First-principles data

r²SCAN run on CoHfTe [F-43m] finished: formation energy = -0.30 eV/atom
r²SCAN run on MgBeSiO4 [Pnma] finished: electronic permittivity by r2SCAN = 2.72
r²SCAN run on Sr3Pb2Be4Ti4O17 [C2] finished: bulk modulus = 138 GPa
r2SCAN+U run on Sm2Mo3O12 (samarium(III) molybdate) [Pba2] finished: formation energy = -2.61 eV/atom; vs measured: formation enthalpy -4276 kJ/mol (orthorhombic)
r²SCAN run on Mn3Ni5Sn4 [P-3m1] finished: density = 8.67 g/cm³, energy above competing phases = 61 meV/atom, cohesive energy = 4.00 eV/atom, states at Fermi level = 0.42 per eV per atom
HSE06 run on MgHg3As16 [P-1] finished: calculated band gap = 0.80 eV
r²SCAN run on Zr3S4 [R3m], ISPIN = 1 finished: formation energy = -1.73 eV/atom
an independent-particle absorption spectrum (r2SCAN+rVV10, shifted to HSE06's gap) run on Ho2Te3 (diholmium tritelluride) [Fddd] (remark: 4f levels left out) finished: calculated height of the onset of absorption above the band gap = 0.95 eV, birefringence at 589 nm = 0.088, refractive index at 589 nm = 3.70
r²SCAN run on ScIrS3 [Pnma] finished: net magnetic moment = 0.00 μB/atom
r2SCAN+rVV10 with independent particles and HSE06's gap run on Rb2Te2 [Pbam] finished: spread of the onset of absorption between polarisations = 1.31 eV, electronic permittivity by independent particles = 5.37, limiting solar efficiency of a film 500 nm thick = 19.9 %, absorption coefficient at 589 nm = 7.19 per μm
PBEsol run on Zr3Al2 [P4_2/mnm] finished: shear modulus = 62 GPa, Young's modulus = 158 GPa
strained cells' stresses (r2SCAN+rVV10) run on Mg4HgCd2ZnSb16 [P1] finished: longitudinal modulus, as AMSET was given it = 56 GPa
derived from AMSET without the carriers' screening of phonons (r2SCAN's bands fitted to HSE06's, with spin-orbit coupling), and from the phonons' Boltzmann equation (r2SCAN+rVV10) run on RaTe3 [P-42_1m], temperature: 300 finished: peak figure of merit with holes at 600 K for the lattice scaled from 300 K = 0.89
r²SCAN run on V2H (divanadium hydride) [P4_2/mnm] finished: ratio of the second-greatest to the greatest of the three principal plasma energies = 0.80, share of sunlight that a flat surface absorbs = 40 %, transmittance of daylight through a film 10 nm thick = 19 %, plasmonic quality −ε1/ε2 at 633 nm = 0.00, reflectance at 633 nm = 56 %, contrast of the reflectance between polarisations at 633 nm = 3 points
r²SCAN run on Zn3TiVN5 [P2_1] finished: net magnetic moment = 0.00 μB/atom
r2SCAN+rVV10 run on CsIn2SbAs [R-3m] finished: density = 5.31 g/cm³, energy above competing phases = 75 meV/atom, cohesive energy = 2.78 eV/atom, states at Fermi level = 0.28 per eV per atom
r2SCAN+rVV10 run on ZrPd2Be3 [P6/mmm], (21-31) slab finished: work function = 4.28 eV
Boltzmann equation in PET-OMat, on a structure that the potential relaxed and DFT didn't run on Pt2VO6 [I4/m], temperature: 300, grain: 50 finished: share of the lattice thermal conductivity that is tunnelling between modes at 300 K by the Boltzmann equation in a learned potential = 0.72 %, share of the heat-carrying phonons' scattering that is by four-phonon collisions at 300 K by the Boltzmann equation in a learned potential = 3.2 %, free path beyond which half of the heat is carried at 300 K by the Boltzmann equation in a learned potential = 226.9 nm, lattice thermal conductivity along a at 300 K by the Boltzmann equation in a learned potential = 17.65 W/(m K), lattice thermal conductivity along b at 300 K by the Boltzmann equation in a learned potential = 17.65 W/(m K), lattice thermal conductivity along c at 300 K by the Boltzmann equation in a learned potential = 46.38 W/(m K)
r²SCAN run on RhSn [P6/mmm] finished: bulk modulus = 150 GPa
r²SCAN run on ScGeSbTe4 [P2_1/m] finished: net magnetic moment = 0.00 μB/atom
r2SCAN+rVV10 run on MgAs2Cl2 [P-3m1], (01-14) surface (remark: may be polar) finished: surface energy = 0.50 J/m2
HSE06 with spin-orbit coupling where it matters run on ZnV4S8 [F-43m], carriers: electrons (remark: without spin-orbit coupling) finished: mean electron effective mass = 4.43 m_e
r²SCAN run on La4Ti3O12 [P31c], (0001) slab finished: surface energy = 0.86 J/m2
r²SCAN run on SrC6H [P-6m2] finished: formation energy = -0.17 eV/atom
HSE06 run on ScGaO3 [P6_3cm] finished: volume = 10.9 Å³/atom
r²SCAN run on LiSbO2 [C2/c] finished: formation energy = -1.70 eV/atom
r2SCAN, from the optical spectrum run on Ca3Ta4N8 [R-3m] finished: plasma energy of the free electrons = 3.74 eV
r2SCAN+rVV10 run on GeSiTe3 [P-31m] finished: shear modulus = 13 GPa, Young's modulus = 35 GPa
r²SCAN run on Mg3ZnTi4O12 [R3] finished: formation energy = -3.10 eV/atom
HSE06 run on V2O5 [C2/m] finished: calculated least direct gap = 3.97 eV; vs measured: V2O5 (Pmmn): smallest direct gap 2.3 eV (powder, diffuse reflectance)
r²SCAN run on Tc3O8 [Cmmm] finished: calculated band gap = 0.00 eV
r²SCAN run on Y2VO5 [Pnma] finished: largest atomic moment = 0.71 μB, magnetisation = 0.00 T, lead of parallel spins over the best other order = -4 meV per magnetic atom